Within r²SCAN, NaLaNiCuAs$_2$ (P-6m2) (-0.8% biaxial strain in the (0001) plane) is found to have a unit cell dimension a of 4.063 Å, a c of 16.89 Å, a calculated density of 5.968 g cm⁻³, an avg. NN distance r$_{NN}$ of 2.588 Å, a shortest La nearest-neighbour distance of 3.038 Å and a d$_{max}$ from La to its first coordination shell of 3.266 Å. SrHOBr (P63mc) (on the lattice of SrHOCl) was studied in HSE06+BSE, where its real part of the complex refractive index at 589 nm with excitonic effects equals 1.888. VHf$_2$SSe$_5$ (Cm) was studied in r2SCAN+D3(BJ) (remark: doubtful: it includes the strain energy of another functional's geometry), where its enthalpy of formation equals -1.33 eV per atom. Sc2Ge2O7 (C2/m) (on the lattice of Sc2Si2O7) was studied in LDA, where its calculated E$_g$ equals 4.67 eV. Within evGW@r2SCAN, cubic K2TeBr6 (Fm-3m) is found to have a calculated E$_g$ of 3.79 eV. Experimentally, K2TeBr6 (P21/c) has an optical gap of 2.17 eV (optical). GaAlBi$_2$ (Cm) was studied in HSE06 (remark: doubtful: it includes the strain energy of another functional's geometry), where its E − E(I-42d ordering) equals -2.866 meV per atom. Within SevenNet-0+D3(BJ) (machine-learned potential), CaY$_2$ZrO$_6$ (R3) is found to have an atomic volume of 14.2 Å³/atom. SrPtMnGe2 (I-4m2) was studied in PBEsol, where its atomic volume equals 19.0 Å³/atom. Within PBEsol0, Zn$_4$SbP$_3$Br$_4$ (Cm) is found to have a calculated E$_g$ (direct) of 1.771 eV. Within LAK, MoRu$_2$B$_4$ (Immm) is found to have a DOS within ~0.2 eV of E$_F$ of 0.439 states/eV per atom. Within SOGGA, Fe$_3$As (Pm-3m) is found to have a calculated E$_g$ of 0.00 eV. Fe$_4$ZnGa$_3$ (R-3m) was studied in r²SCAN, where its calculated density equals 7.964 g cm⁻³, its avg. NN distance r$_{NN}$ equals 2.458 Å, its unit cell dimension a equals 4.266 Å, its c equals 19.76 Å and its average first-shell bond length around the Fe site equals 2.667 Å. Within PET-OMAD-S (machine-learned potential), La$_4$Bi$_3$Te (Pmmm) is found to have an E − E(I4/mmm ordering) of 2.880 meV per atom. C$_6$H$_{14}$N$_4$O$_4$Te$_2$ (P-1) was studied in rVV10, where its atomic volume equals 11.6 Å³/atom. Ga$_3$Al$_3$Sb$_2$PAs$_3$ (Cm) (+3% uniaxial strain along [100]) was studied in HSE06, where its atomic volume equals 24.7 Å³/atom. Within vdW-DF-cx, CoZn (P4/mmm) is found to have a DOS within ~0.2 eV of E$_F$ of 1.582 states/eV per atom, an average electron speed at the Fermi level of 2.275 10⁵ m/s, a spin polarization ratio near the Fermi energy of -78.83 % and a largest single-site spin moment (m$_{max}$) of 1.106 Bohr magnetons.